Na2MgZrTe4 (P2/m); SevenNet-l3i5 (machine-learned potential); lowest q = 0 optical phonon frequency ν_opt (minus sign if imaginary) 30.24 cm⁻¹
orthorhombic ordered Zn0.5Cd0.5Se (Pmc2_1); HSE06; E_form -0.81 eV atom⁻¹
tetragonal BaFeRhP2 (I-4m2); PBEsol; E_form -0.98 eV atom⁻¹
Ca2CuO3 (Immm), -3% uniaxial strain along [100]; HSEsol; lowest q = 0 optical phonon frequency ν_opt (minus sign if imaginary) 163.7 cm⁻¹
tetragonal ZrTiCu4In2 (P4/mmm); HSEsol; D(E) averaged from about 0.2 eV below to about 0.2 eV above EF 0.347 states/eV per atom
tetragonal PtPd (I4_1/amd); PBEsol+DMFT; calculated energy band gap 0.00 eV
hexagonal ZrNi2In3 (P6/mmm); r2SCAN; cell volume per atom 18.4 Å^3/atom
Ba2V3O9 (P21); HSE06; calculated energy band gap 2.89 eV
CdHgZn2S4 (R3m); HSE06; E_form -0.71 eV atom⁻¹
trigonal ZnAgCl3 (P-31m); HSE06; calculated smallest valence-to-conduction band gap at the same k-point 3.972 eV
orthorhombic Zn2Cd2SSeTe2 (Fmm2); HSE06; calculated energy band gap 1.43 eV
MnP-type PtSi; PBEsol; D(E) averaged from about 0.4 eV below to about 0.4 eV above EF 0.239 states/eV per atom
monoclinic ordered AlP0.625Sb0.375 (Pm); r2SCAN; lowest q = 0 optical phonon frequency ν_opt (minus sign if imaginary) 48.91 cm⁻¹
triclinic Sn3STe3Se2 (P1); LDA; D(E) averaged from about 0.2 eV below to about 0.2 eV above EF 0.445 states/eV per atom
rhombohedral Ta2PtCu3 (R-3m); HSEsol; cell volume per atom 13.9 Å^3/atom
tetragonal MgLaNO (P4/mmm); r²SCAN+rVV10; cell volume per atom 15.2 Å^3/atom
hexagonal Ti4GeC2S (P-6m2); PBEsol+DMFT; maximum PM-phase persistent d-shell moment 0.064 Bohr magnetons; largest unscreened (instantaneous) d-shell local moment 1.561 Bohr magnetons; quasiparticle mass enhancement 1.108
orthorhombic TaHfMo2P4 (Pmm2); r²SCAN+SOC; E_form -0.90 eV atom⁻¹
orthorhombic BaSrMg4Au2Ag2 (Amm2); r2SCAN; D(E) averaged from about 0.4 eV below to about 0.4 eV above EF 0.506 states/eV per atom; maximum phonon frequency at Γ (simulation cell) 263.6 cm⁻¹; mixing energy relative to BaMg2AuAg and SrMg2AuAg in the I4mm structure 4.497 meV per atom
trigonal CsKPbF6 (P3m1), under biaxial strain of -3% in the (0001) plane; r2SCAN; strain energy Es 5.079 meV per atom; mean biaxial stress (tension positive) -1.540 GPa
ReMoS3Te (P3m1); HSE06+D3(BJ) (remark: without LO-TO splitting); maximum zone-center phonon frequency (no LO-TO splitting) 491 cm⁻¹
tetragonal BSi2P (I-42d), at a pressure of 8 GPa; PBEsol; lowest q = 0 optical phonon frequency ν_opt (minus sign if imaginary) 182.6 cm⁻¹
tetragonal TaCo2B2 (I4/mmm), under biaxial strain of -2.25% in the (110) plane, other dimensions fixed; PBEsol (remark: without LO-TO splitting); maximum zone-center phonon frequency (no LO-TO splitting) 755 cm⁻¹
orthorhombic GaInS3 (Cmc2_1); r²SCAN+D3(BJ); E_form -0.88 eV atom⁻¹
monoclinic ScAlSe2O6F2 (Pm); optB88-vdW (remark: doubtful); directionally averaged hole effective mass (harmonic mean) 2.241 m_0
triclinic AlPSSe3 (P1); r2SCAN; cell volume per atom 25.8 Å^3/atom
tetragonal CuTl2PS2 (I-4m2); PBEsol; E_form -0.08 eV atom⁻¹
β-WB, uniaxially strained by +2.4% along [010], zero transverse strain; HISS; calculated energy band gap 0.00 eV [measured: unstrained WB (Cmcm): band gap = 0 eV (a metal, no gap)]
orthorhombic Zr2AlSiGe (Imm2); HSE06; calculated energy band gap 0.00 eV
orthorhombic ZnSn2O5 (Cmcm); PBEsol; calculated energy band gap 0.95 eV
Sn4S5 (I4/m); MACE-MPA-0 (machine-learned potential); E_form -0.37 eV atom⁻¹
rhombohedral Cd3BeSeTe3 (R3m); PET-OMAD-S (machine-learned potential); elastic constant C44 14.33 GPa; Poisson's ratio (Voigt–Reuss–Hill average) 0.340; longitudinal wave velocity of the polycrystalline aggregate 3.445 km s⁻¹; polycrystalline transverse sound velocity 1.695 km s⁻¹; θD^el 183.3 K